Simulation summary

HSE06@PBE gives Zn4SnGeSi2N8 (space group #1) (uniaxially strained by -3% along [100]) a computed minimum direct band gap of 3.321 eV.
In experiments on AlAs (F-43m), the electronic permittivity is 8.16. PBEsol predicts that wurtzite AlAs has a lowest Γ-point phonon frequency excluding acoustic modes (imaginary reported as negative) of 67.04 cm-1 and an average electronic part of the relative permittivity of 9.530.
PBE+U gives AgFeGe2O6 (space group C222) a unit cell dimension a of 5.808 Å, a b-axis length of 9.982 Å and a unit cell dimension c of 5.900 Å.
MACE-MPA-0 (machine-learned potential) gives RuCoSi4 (space group P4/mmm) (at 4 GPa) a cell volume per atom of 13.6 Å3/atom.
PBEsol gives Ga3AlO6 (space group R3) a cell volume per atom of 9.4 Å3/atom.
PBE predicts that Sr7CaTi8O24 (space group #221) has an average electron effective mass of 0.57 m0.
PBEsol gives Co2Ni2SiGe (space group #187) a unit cell dimension a of 3.891 Å, a unit cell dimension c of 4.965 Å, a density of 8.572 g cm⁻³ and a ⟨dNN⟩ of 2.310 Å.
PBE predicts that Ge5Si (space group I-4m2) has a cell volume per atom of 23.4 Å3/atom.
When Se (P3121) is measured, the smallest direct gap is 1.95 eV (at an unstated temperature). PBEsol predicts that trigonal Se (space group P3121) has a computed minimum direct band gap of 1.133 eV.
In the lab, FeF2 (P42/mnm) shows a volume of 12.17 Å³/atom (diffraction). PBEsol gives rutile FeF2 a cell volume per atom of 12.0 Å3/atom.
As measured, Rh (Fm-3m) at ambient pressure has a band gap of 0 eV (a metal, no gap). LDA predicts that fcc Rh (at 3 gigapascals) has a computed Eg of 0.00 eV.
r2SCAN+rVV10 gives an isolated sheet of TiSnS3Se (in-plane εxx = εyy = +2%) a WF of 6.17 eV.
LDA gives FeCo7 (space group #123) a magnetization M of 1.63 Bohr magnetons per atom.
GFN1-xTB (tight binding) gives Si3Ge (space group P-4m2) a lowest Γ-point phonon frequency excluding acoustic modes (imaginary reported as negative) of 101.5 cm-1.
rVV10 gives CdPbSe2 (space group #99) (at 2 gigapascals) a cell volume per atom of 27.1 Å3/atom.
MACE-MPA-0 (machine-learned potential) predicts that SrMgCuAs2 (space group P3m1) has a bulk modulus K of 49 GPa.
PBEsol predicts that cubic perovskite YAlO3 (space group #221) has a computed minimum direct band gap of 3.430 eV.
GFN1-xTB (tight binding) predicts that In2PAs (space group Pm) has a Debye temperature from elastic constants of 213.5 K.
PBEsol gives HLuO2 (space group Pa-3) a bulk modulus K of 164 GPa.
When ZnO (phase not stated) is measured, the band gap is 3.4 eV (intrinsic, undoped). GW (G₀W₀@PBE) gives rock-salt ZnO (space group Fm-3m) a computed Eg of 2.29 eV.
PBEsol predicts that InScZnO4 (space group R3m) (+3% uniaxial strain along [1-100]) has a unit cell dimension a of 3.463 Å, a unit cell dimension c of 26.27 Å, a density of 5.402 g cm⁻³, a ⟨dNN⟩ of 2.031 Å, a shortest center-to-vertex distance in the Zn coordination polyhedron of 1.970 Å and a longest Zn–neighbour distance in the first coordination sphere of 2.052 Å.
PBE predicts that Al2PAs (space group Pm) (-0.8% uniaxial strain along [010]) (remark: without LO-TO splitting) has an ω_max(Γ) of 422 cm-1.
PBE+D3(BJ) gives ScB3N4 (space group #187) an electronic DOS in a window of about ±0.2 eV centered on the Fermi energy of 0.269 states/eV per atom.
MACE-MPA-0 (machine-learned potential) gives SnPb7 (space group #25) (remark: without LO-TO splitting) an ω_max(Γ) of 129 cm-1.